First-principles data

With r2SCAN, we obtain for MgIn<sub>2</sub>P<sub>2</sub> (No. 166) a ρ<sub>calc</sub> of 4.603 g/cm³, an average nearest-neighbor distance of 2.636 Å, a lattice parameter a of 3.934 Å, a cell length c of 25.50 Å and a mean distance between the magnesium site and the 6 closest atoms of 2.764 Å.

Calculations on SrGe<sub>2</sub>Br<sub>3</sub>Cl<sub>3</sub> (No. 8) with DD-r2SCANH (remark: doubtful: the cells may differ in a second way, such as a distortion that only some of them made, so their differences needn't come from the stated change) yield a theoretical VBM–CBM gap of 4.21 eV.

Calculations on rock salt YN (No. 225) ((001) biaxial strain, ε = +1.5%) with HISS (remark: without LO-TO splitting) yield a highest optical phonon frequency at Γ of 277 cm-1.

Calculations on CdRh2In (Fm-3m) with PBEsol yield a density of states N(E) averaged over approximately E<sub>F</sub> ± 0.4 eV of 0.398 states/eV per atom and a highest zone-center phonon frequency of the computed cell of 194.2 cm-1.

With HSE06, we obtain for Ag<sub>2</sub>GeS<sub>2</sub>Te (No. 36) ([010], [001] shear strain component = +1.5%) (remark: without LO-TO splitting) a highest optical phonon frequency at Γ of 406 cm-1.

With r2SCAN+D3(BJ), we obtain for NaGaH4 (Cmcm) a volume per atom of 12.5 Å³ per atom. In experiments on it, the volume is 13.32 Å³/atom (diffraction).

With r2SCAN+SOC, we obtain for LaZnAl<sub>2</sub>Si (No. 42) a density of states N(E) averaged over approximately E<sub>F</sub> ± 0.4 eV of 0.430 states/eV per atom.

Calculations on MgZnCdS3 (P1) with MACE-MPA-0 (machine-learned potential) yield a Hill shear modulus of 21.65 GPa, a Young's modulus (Voigt–Reuss–Hill average) of 57.82 GPa, a Poisson's ratio (Hill) of 0.335, a longitudinal sound speed in the polycrystalline material of 4.938 km s⁻¹, an isotropic aggregate V<sub>S</sub> of 2.458 km s⁻¹ and an elastic-constant Debye temperature T<sub>D</sub> of 288.6 K.

With r2SCAN+D4, we obtain for HP-Bi<sub>2</sub>O<sub>3</sub> (No. 159) ((0001) biaxial strain, ε = -0.8%) a theoretical VBM–CBM gap of 2.10 eV. When unstrained Bi2O3 (P21/c) is measured, the band gap is 2.8 eV (approximate).

Calculations on KSnSb (No. 156) with PBEsol yield a formation energy of -0.32 eV/atom.

With HSEsol+SOC, we obtain for BaAsF (No. 63) a volume per atom of 23.4 Å³ per atom.

With r2SCAN, we obtain for ZrAgZn (No. 187) a density of states N(E) averaged over approximately E<sub>F</sub> ± 0.2 eV of 0.540 states/eV per atom and a mean Fermi speed of 4.335 10⁵ m/s.

With r2SCAN, we obtain for CdZn<sub>3</sub>W<sub>4</sub>O<sub>16</sub> (No. 3) (+2% biaxial strain in (100), no Poisson relaxation) (remark: doubtful: two programs disagree under PBEsol) a longest O–X distance (X = first-shell neighbor) of 2.218 Å.

With SCAN, we obtain for chalcopyrite LiInS<sub>2</sub> a theoretical E<sub>g</sub> (direct) of 2.683 eV. As measured, LiInS2 (Pna21) has a band gap of 3.56 eV (295 K, optical transmittance).

Calculations on MgZn<sub>4</sub>Se<sub>2</sub>Te<sub>3</sub> (No. 160) (-2% uniaxial strain parallel to [1-100]) with HSE06 yield a lowest optical phonon frequency at Γ (imaginary shown as negative) of 28.09 cm-1.

Calculations on MgZn<sub>5</sub>S<sub>2</sub>Te<sub>4</sub> (No. 8) with PBEsol yield a Hill shear modulus of 23.78 GPa, a Young's modulus (Voigt–Reuss–Hill average) of 62.26 GPa, a highest zone-center phonon frequency of the computed cell of 318.4 cm-1, a mixing enthalpy with respect to Imm2 Zn<sub>3</sub>STe<sub>2</sub> and Imm2 Mg<sub>3</sub>STe<sub>2</sub> of -8.543 meV atom⁻¹, a Poisson's ratio (Hill) of 0.309 and a longitudinal sound speed in the polycrystalline material of 4.131 km s⁻¹.